Calculated properties

wurtzite InP (space group P63mc), +4.5% uniaxial strain along [0001], other dimensions held by DFT (PBEsol) -> calculated min. direct gap 0.248 eV [experiment: InP (P63mc): band gap 1.42 eV (nanostructure, 300 K, photoluminescence)]
Mg₃Hf₂O₇ (space group #36), (001) plane strained biaxially by +4.5% by WC -> calculated min. direct gap 3.649 eV
Al₄O₅ (space group #63), lattice parameters set to Fe₄O₅ values by HSE06 hybrid DFT -> calculated min. direct gap 1.246 eV
ordered SrHf₀.₅Zr₀.₅O₃ (space group #123), external pressure of 4 GPa by PBE0@PBE -> calculated min. direct gap 6.409 eV
WS3 (space group P4/ncc), at 1.5 GPa by DFT-LDA -> calculated min. direct gap 0.723 eV
ScSbSe3 (space group R3m) by HSE06 hybrid DFT -> calculated min. direct gap 1.099 eV
ZrSiC₂ (space group #186) by DFT (PBE) -> calculated min. direct gap 0.683 eV
ordered CdBiS₂I₀.₅Br₀.₅ (space group #8) by optB88-vdW -> calculated min. direct gap 1.797 eV
ordered Cd₀.₅Zn₀.₅S₀.₅Se₀.₅ (space group #160) by r2SCAN+SOC -> calculated min. direct gap 1.556 eV [experiment: Cd0.5Zn0.5S0.5Se0.5 (wurtzite, P63mc): band gap 2.43 eV (film, 300 K, optical transmission)]
gallium nitride (GaN), (0001) plane strained biaxially by +3% by DFT (PBEsol) -> calculated min. direct gap 1.528 eV [experiment: unstrained GaN (wurtzite, P63mc): band gap 3.4 eV (optical)]
gallium(II) sulfide (GaS) (space group #166), (0001) plane strained biaxially by +1.2% by r2SCANh -> calculated min. direct gap 2.102 eV [experiment: GaS (3-layer polytype, R-3m): band gap 2.55 eV (film, room-temperature photoluminescence)]
YScInN₃ (space group #156), -2% uniaxial deformation along [0001] by GW (G₀W₀@PBE) -> calculated min. direct gap 2.949 eV
PbZrBr₆, free-standing 2D crystal, in-plane strain: -3%, biaxial by HSE06@PBE -> calculated min. direct gap 3.968 eV
gallium arsenide (GaAs), external pressure of 4 GPa by PBEsol0 -> calculated min. direct gap 1.730 eV [experiment: GaAs (cubic, F-43m) at ambient pressure: band gap 1.42 eV (direct)]
Cu2ScAlO4 (space group P-3m1) by DFT (PBE) -> calculated min. direct gap 2.245 eV
Lu₄Y₂O₉ (space group #146) by DFT-LDA -> calculated min. direct gap 4.083 eV
ordered CsGeCl₂.₅Br₀.₅ (space group #65) by HSE06@PBE -> calculated min. direct gap 1.116 eV
orthorhombic zinc germanium nitride, (001) plane strained biaxially by -1% by DFT (PBE) -> calculated min. direct gap 1.714 eV [experiment: unstrained ZnGeN2 (Pna21): band gap 3.2 eV]
beta-silicon nitride (space group #176), (112̄0) plane strained biaxially by +2.25% by PBE0@PBE -> calculated min. direct gap 6.402 eV [experiment: unstrained Si3N4 (γ, spinel, Fd-3m): band gap 5.05 eV]
hexagonal cadmium selenide, +0.75% shear, axes [112̄0] and [11̄00] by DFT (PBEsol) -> calculated min. direct gap 0.667 eV [experiment: unstrained CdSe (P63mc): band gap 1.7 eV (300 K)]
SrCeO3 (space group P3m1) by HSE06 hybrid DFT -> calculated min. direct gap 3.525 eV
Mg2GeSnN4 (space group Pc), +1% biaxial strain in the (001) plane by HSE06@PBE -> calculated min. direct gap 2.689 eV
sodium niobate (NaNbO₃) (space group #161) by HSE06@PBE -> calculated min. direct gap 4.683 eV [experiment: NaNbO3 (Pbcm): smallest direct gap 4.45 eV (295 K, spectroscopic ellipsometry)]
MgZn4O5 (space group R3m), -2.25% biaxial strain in the (0001) plane by mBJ -> calculated min. direct gap 2.708 eV [experiment: Zn0.8Mg0.2O (alloy, Fm-3m): smallest direct gap 4.73 eV (film, abstract says band gap)]